Li8GeO6 in R-3, #148 | SevenNet-0+D3(BJ) (machine-learned potential) | volume per atom: 8 A^3/atom; vs expt.: Li8GeO6 (P63cm): volume 9.37 Å³/atom (diffraction)
rutile MgF2 in P42/mnm | vdW-DF-C09 | volume per atom: 11 A^3/atom; vs expt.: volume 10.73 Å³/atom (diffraction)
Li2SrTaNbO7 in I4mm, #107 | GGA-PBE | volume per atom: 12 A^3/atom
Pd3CoSe2Te2 in P3m1, #156, ε_biax = +2.4% in the (0001) plane | GGA-PBE | volume per atom: 20 A^3/atom
RuCuAl2 in Cmme, #67, uniaxial strain ε = +2.4% along [100] | vdW-DF-C09 | volume per atom: 13 A^3/atom
bcc Fe in Im-3m | DFT-LDA | volume per atom: 10 A^3/atom; vs expt.: volume 11.73 Å³/atom (diffraction)
Ga3AlN2P2 in Cm, #8, uniaxial strain ε = -1.6% along [010] | r2SCAN meta-GGA | volume per atom: 15 A^3/atom
cubic perovskite SrRuO3 | SevenNet-0 (machine-learned potential) (remark: not the ground state) | volume per atom: 13 A^3/atom; vs expt.: SrRuO3 (Pnma): volume 12.08 Å³/atom (diffraction)
CuInSe2 in P-4m2, at 1.5 GPa | vdW-DF2 | volume per atom: 28 A^3/atom; vs expt.: CuInSe2 (I-42d) at ambient pressure: volume 24.26 Å³/atom (diffraction)
Na2H2OSe in Pm, #6, external pressure of 8 GPa | PET-MAD-S 1.6 (machine-learned potential) | volume per atom: 12 A^3/atom
InGaPAs in P-4m2, #115 | PET-MAD-S 1.6 (machine-learned potential) | volume per atom: 24 A^3/atom
Sr3Ga in Fm-3m, #225 | r2SCAN meta-GGA | volume per atom: 38 A^3/atom